Computed values

According to vdW-DF2, NiLuSi3 [Cmmm, orthorhombic] has a lattice parameter a of 3.996 Å, a unit cell dimension b of 21.119 Å and a lattice parameter c of 4.007 Å. According to PBE+D3, Be [P63/mmc, hexagonal] (remark: without LO-TO splitting) has a highest optical phonon frequency at Γ of 753 1/cm. At the revPBE+D3 level, cubic Laves phase Al2Y shows a modulus of elasticity in shear (isotropic) of 71.9 GPa, a polycrystalline Young's modulus E of 170 GPa, a Poisson coefficient ν in the isotropic approximation of 0.179, a C11 of 196 GPa, a C12 of 34.3 GPa and a C13 of 34.3 GPa. As measured, Al2Y (Fd-3m) has a C11 of 171 GPa. According to r²SCAN+rVV10, V2Ba2Te2O11 [P21/m, monoclinic] has a lattice parameter a of 7.435 Å, a unit cell dimension b of 7.641 Å, a lattice parameter c of 9.550 Å and a crystallographic angle β of 93.78 deg. At the DFT (PBEsol) level, bcc Fe [Im-3m, cubic] shows a lattice parameter a of 2.787 Å. Experimentally, it has a = 2.87 Å (298 K). At the DFT (PBEsol) level, Cu3Ba2O4Cl2 [I4/mmm, tetragonal] shows a net magnetic moment μ of 0.06 μB/atom. At the MS2 level, PdCs2Se8 [I41/acd, tetragonal] shows a mean atomic volume of 34.5 Å3/atom. At the r²SCANh level, stibiocolumbite (NbSbO4) (remark: of the electrons alone, at long wavelengths) shows a RI of 2.30 and a n_max − n_min of 0.0326. Measurements on it find a refractive index of 2.4588 (stibiocolumbite, single crystal, at 589 nm, greatest principal value). At the r²SCANh level, Co2B [I4/mcm, tetragonal] shows a net magnetic moment μ of 0.96 μB/atom. Experimentally, it has a net moment of 0.54 μB/atom (at a low temperature, by magnetometry, on a single crystal). According to PET-MAD, harmonic, on a structure that the potential relaxed and DFT didn't, NaCl-type LiBr has an ω_TO(Γ) of 158 1/cm. As measured, it has a zone-centre TO phonon of 170.9 cm⁻¹ (300 K). At the r²SCAN+rVV10 level, scheelite-type MoBaO4 [I41/a, tetragonal] shows a formation energy from the elements of -2.79 eV/atom. Experiment gives it a formation enthalpy of -372.4 kcal/mol, or -2.691 eV/atom (298 K). According to LAK, θ-Al13Fe4 has a mean atomic volume of 14.6 Å3/atom. According to DFT (r2SCAN), Ti2CS [P63/mmc, hexagonal] has a lattice parameter a of 3.204 Å and a lattice parameter c of 11.216 Å. As measured, it has a = 3.21, c = 11.22 Å (MAX phase). At the HSE06+D3 level, KYbW2O8 [C2/c] shows a calculated minimum direct band gap of 4.88 eV. According to HSEsol, olivine-type NiLiPO4 has a spin moment at the Ni site of 1.72 μ_B. Experiment gives it an ordered moment of 2.2 μB (olivine, for Ni). At the DFT (PBEsol) level, NiCO3 [R-3c] shows a calculated minimum direct band gap of 1.52 eV. According to DFT (PBEsol), zinc-blende CdTe [F-43m, cubic] has a calculated band gap E_g of 0.64 eV. Experiment gives it a band gap of 1.45 eV (cubic). According to r²SCAN+U, cubic perovskite MnKF3 [Pm-3m, cubic] (remark: in its own antiferromagnetic order) has a net magnetic moment μ of 0.00 μB/atom. According to r²SCAN+rVV10, Co2MnGe [Fm-3m] has a mean atomic volume of 11.4 Å3/atom. At the r²SCAN0 level, orthorhombic PdSe2 (remark: the highest of several in any direction) shows a longitudinal optical phonon frequency at the Γ point of 268 1/cm. According to SCAN, YMnO3 [P63cm] has a net magnetic moment μ of 0.27 μB/atom. In experiments on YMnO3 (hexagonal, P63cm), the saturation moment per atom is 0.04 μB (in a saturating field, average per Mn over oxygen-deficient strained film on Al2O3 with coexisting ferromagnetic and antiferromagnetic regions, SQUID magnetometry). At the r²SCANh level, CePt [Cmcm] shows a spin moment at the Ce site of 1.05 μ_B. According to DFT (r2SCAN), alpha-CoI2 [P-3m1] has a mean atomic volume of 32.6 Å3/atom. According to MS2, ZrSeS [P3m1] has a lattice parameter a of 3.730 Å and a lattice parameter c of 6.379 Å. According to BEEF-vdW, zinc-blende GaP [F-43m] (remark: without LO-TO splitting) has a highest optical phonon frequency at Γ of 342 1/cm. When it is measured, the highest zone-centre phonon is 366 cm⁻¹ (300 K, infrared reflectivity). According to DFT (LDA), orthorhombic ZnSiN2 has a mean atomic volume of 10.0 Å3/atom. At the optB88-vdW level, alpha-As2Te3 [C2/m, monoclinic] shows a calculated band gap E_g of 0.39 eV. When it is measured, the band gap is 1.0 eV (monoclinic, 0 K). At the hybrid DFT (HSE06) level, cubic CoSe2 [Pa-3] shows a net magnetic moment μ of 0.33 μB/atom. At the vdW-DF3-opt2 level, cryolite (AlNa3F6) shows a formation energy from the elements of -3.28 eV/atom. Experimentally, it has a formation enthalpy of -3284 kJ/mol (cryolite, 298 K). According to PBE+D3, NaBrO3 [P213] has a modulus of elasticity in shear (isotropic) of 18.0 GPa, a polycrystalline Young's modulus E of 45.2 GPa, a Poisson coefficient ν in the isotropic approximation of 0.253, a C11 of 58.7 GPa, a C12 of 16.4 GPa and a C13 of 16.4 GPa. Measurements on it find a shear modulus of 16.69 GPa (cubic, single crystal, 300 K, Hill average of single-crystal constants, adiabatic, ultrasonic pulse), a Poisson's ratio of 0.265 (cubic, single crystal, 298 K, Hill average of single-crystal constants, adiabatic, ultrasonic pulse), a C11 of 54.5 GPa (cubic, single crystal, 298 K) and a C12 of 16.28 GPa (single crystal). At the HSE06+D3 level, Ag2Y [I4/mmm, tetragonal] shows a lattice parameter a of 3.649 Å and a lattice parameter c of 9.088 Å. Experimentally, it has a = 3.701, c = 9.201 Å (MoSi2 type). According to optB86b-vdW, monoclinic CuF2 [P21/c] has a formation energy from the elements of -1.60 eV/atom. Measurements on it find a formation enthalpy of -542.7 kJ/mol, or -1.875 eV/atom (298 K).